Calculated properties

We ran DFT-PBEsol on 2H-Si0.5Ge0.5 and found that its incompressibility is 81 GPa.
We ran DFT-PBEsol on LuYO3 in P3m1 and found that its volume is 12.9 Å^3/atom.
Measurements on Al (Fm-3m) at ambient pressure find a longitudinal speed of sound of 6350 m/s (ultrasonic), a transverse speed of sound of 3080 m/s (mean value) and a Debye temperature of 428 K (low-temperature value). When face-centered cubic aluminium (2.5 GPa) is calculated with PET-OMAD-S (machine-learned potential), the longitudinal sound speed in the polycrystalline material is 7.067 km/s, the isotropic aggregate V_S is 3.801 km/s and the θ_D^el is 504.6 K.
We ran DFT-PBEsol on Ti2CuRu in P4/mmm, #123 and found that its enthalpy of formation is -0.40 eV per atom.
Experimentally, ZnO (P63mc) at ambient pressure has a volume of 11.80 Å³/atom (diffraction). When wurtzite zinc monoxide (4 GPa) is calculated with DFT-PBEsol, the volume is 11.5 Å^3/atom.
When PdWSi in F-43m, #216 is calculated with DFT-r2SCAN, the electronic density of states near the Fermi level (within about 0.2 eV) is 1.671 states/eV per atom and the average electron speed at the Fermi level is 2.358 10⁵ m/s.
As measured, BAs (zincblende, F-43m) at ambient pressure has a thermal conductivity of 1300 W/(m K) (single crystal, 298 K). When cubic boron monoarsenide in F-43m, #216 (7.5 GPa) is calculated with PET-OMat-S (machine-learned potential), the κ_l,avg (300 K) is 1097 W m-1 K-1 and the lattice thermal conductivity (κ_xx + κ_yy + κ_zz)/3 at room temperature with one isotope per element is 1232 W m-1 K-1.
When ordered SrTe0.5Se0.5 in P4/mmm, #123 is calculated with DFT-PBEsol, the G_VRH is 24.80 GPa, the polycrystalline Young's modulus (Hill) is 61.55 GPa, the largest normal-mode wavenumber at the simulation cell's Brillouin-zone center is 154.3 cm^-1, the excess enthalpy over a mechanical mixture of Fm-3m SrSe and Fm-3m SrTe is 39.85 meV per atom, the polycrystalline Poisson's ratio ν (Hill average) is 0.241 and the longitudinal sound speed in the polycrystalline material is 3.899 km/s.